Computed values

- BiB2O4F (space group P32, no. 145), 600 K: r2SCAN lattice thermal conductivity within one 100 nm grain (a) 1.2 W/(m K), lattice thermal conductivity within one 100 nm grain (b) 1.2 W/(m K), lattice thermal conductivity within one 100 nm grain (c) 2.1 W/(m K)
- In2Te5 (space group I4/m, no. 87): r2SCAN+rVV10 volume 34.5 Å³ per atom; vs lab value: In2Te5 (C2/c): volume 35.19 Å³/atom (diffraction)
- CaHfS3 (space group Pnma, no. 62): r2SCAN cohesive energy with spin-orbit coupling 5.42 eV/atom
- YAuO2 (space group R-3m, no. 166), mobile holes (h⁺): r2SCAN with spin–orbit coupling Seebeck coefficient at 300 K (doping 1e+18 per cm³) 697 μV/K, Seebeck coefficient at 300 K (doping 1e+19 per cm³) 499 μV/K, Seebeck coefficient at 300 K (doping 1e+20 per cm³) 306 μV/K, Seebeck coefficient at 300 K (doping 1e+21 per cm³) 147 μV/K
- BaCdP2O7 (space group P-1), at 300 K: r2SCAN lattice thermal conductivity (a) 1.4 W/(m K), lattice thermal conductivity (b) 0.97 W/(m K), lattice thermal conductivity (c) 1.1 W/(m K)
- beta-FeB, 300 K: r2SCAN frequency below which heat is carried in 100 nm grains (50%) 164 cm-1, frequency below which heat is carried in 100 nm grains (90%) 228 cm-1
- PO2F (space group P212121, no. 19), CB electrons: r2SCAN with spin–orbit coupling Seebeck coefficient at 300 K (doping 1e+18 per cm³) -425 μV/K, Seebeck coefficient at 300 K (doping 1e+19 per cm³) -233 μV/K, Seebeck coefficient at 300 K (doping 1e+20 per cm³) -79 μV/K
- LaScTeO6 (space group P-31c), holes: HSE06 with spin–orbit coupling Seebeck coefficient at 900 K (doping 1e+18 per cm³) 848 μV/K, Seebeck coefficient at 900 K (doping 1e+19 per cm³) 649 μV/K, Seebeck coefficient at 900 K (doping 1e+20 per cm³) 451 μV/K, Seebeck coefficient at 900 K (doping 1e+21 per cm³) 256 μV/K
- Cs2La2PaSe6 (space group C2/m, no. 12): r2SCAN+rVV10 rms displacement at 298 K (Cs, a) 0.172 Å, rms displacement at 298 K (Cs, b) 0.173 Å, rms displacement at 298 K (Cs, c) 0.130 Å, rms displacement at 298 K (La, a) 0.095 Å, rms displacement at 298 K (La, b) 0.096 Å, rms displacement at 298 K (La, c) 0.131 Å
- K3GdSi2O7 (space group P63/mcm, no. 193): r2SCAN formation energy -2.91 eV per atom
- Pb2O3 (space group R-3, no. 148): r2SCAN+rVV10 highest phonon frequency 550 cm-1, mean phonon frequency 255 cm-1, Debye temperature of the mean phonon frequency 489 K, widest phonon gap 42 cm-1, zero point energy 47.4 meV/atom, isochoric specific heat at 298 K 0.230 J/(g K)
- elpasolite Cs2NaLaBr6: r2SCAN+rVV10 formation energy -2.11 eV per atom
- SrGe3S4 (space group Pm, no. 6), mobile holes (h⁺): HSE06 with spin–orbit coupling Seebeck coefficient at 300 K (doping 1e+18 per cm³) 531 μV/K, Seebeck coefficient at 300 K (doping 1e+19 per cm³) 333 μV/K, Seebeck coefficient at 300 K (doping 1e+20 per cm³) 146 μV/K, Seebeck coefficient at 300 K (doping 1e+21 per cm³) 29 μV/K
- antifluorite Li2O, mobile holes (h⁺): HSE06 with spin–orbit coupling Seebeck coefficient at 900 K (doping 1e+18 per cm³) 871 μV/K, Seebeck coefficient at 900 K (doping 1e+19 per cm³) 673 μV/K, Seebeck coefficient at 900 K (doping 1e+20 per cm³) 475 μV/K, Seebeck coefficient at 900 K (doping 1e+21 per cm³) 280 μV/K
- BaAg2SnSe2S2 (space group C2, no. 5): HSE06 with spin–orbit coupling undoped conductivity over relaxation time (best conducting, 600 K) 5.6e-05 ×10¹⁸ per Ω m s, undoped conductivity over relaxation time (best conducting, 900 K) 0.0039 ×10¹⁸ per Ω m s, undoped conductivity over relaxation time (second, 600 K) 4.4e-05 ×10¹⁸ per Ω m s, undoped conductivity over relaxation time (second, 900 K) 0.0031 ×10¹⁸ per Ω m s, undoped conductivity over relaxation time (third, 600 K) 2.5e-05 ×10¹⁸ per Ω m s, undoped conductivity over relaxation time (third, 900 K) 0.0018 ×10¹⁸ per Ω m s
- FeCo3 (space group Fm-3m), Co 2p core level, reference: CoTe2, in space group 164: r2SCAN binding energy from the Fermi level 778.68 eV, binding energy shift 0.62 eV, initial state part of the shift 1.27 eV, screening part of the shift -0.65 eV
- MnOF (space group Imma, no. 74): r2SCAN+U (remark: without LO-TO splitting) highest zone-center phonon 675 cm⁻¹
- Zn2GeSiN4 (space group I-42m, no. 121): r2SCAN highest polar longitudinal frequency 882 cm-1
- NdMg12 (space group I4/mmm, no. 139): r2SCAN percent change of axes for 1 percent of volume (a) 0.33, percent change of axes for 1 percent of volume (c) 0.35
- LiBeP (space group P4/nmm, no. 129), 600 K: r2SCAN median speed (heat carriers along the worst direction) 3.3 km/s, median lifetime (heat carriers along the worst direction) 1.8 ps
- antifluorite Na2O, mobile holes (h⁺): r2SCAN with spin–orbit coupling (remark: The holes are so heavy that they may hop rather than move in bands, which the calculation assumes) Seebeck coefficient at 600 K (doping 1e+18 per cm³) 980 μV/K, Seebeck coefficient at 600 K (doping 1e+19 per cm³) 782 μV/K, Seebeck coefficient at 600 K (doping 1e+20 per cm³) 583 μV/K, Seebeck coefficient at 600 K (doping 1e+21 per cm³) 385 μV/K
- ZrF4 (space group P-1), at 300 K: r2SCAN lattice thermal conductivity within one 100 nm grain (a) 2.8 W/(m K), lattice thermal conductivity within one 100 nm grain (b) 3.0 W/(m K), lattice thermal conductivity within one 100 nm grain (c) 2.3 W/(m K)
- PbFCl-type NdSF, mobile holes (h⁺): HSE06 Seebeck coefficient at 600 K (doping 1e+18 per cm³) 656 μV/K, Seebeck coefficient at 600 K (doping 1e+19 per cm³) 458 μV/K, Seebeck coefficient at 600 K (doping 1e+20 per cm³) 263 μV/K, Seebeck coefficient at 600 K (doping 1e+21 per cm³) 102 μV/K
- SnS (space group Cmc21, no. 36): HSE06 with spin–orbit coupling undoped Seebeck coefficient with scattering by density of states (900 K) -350 μV/K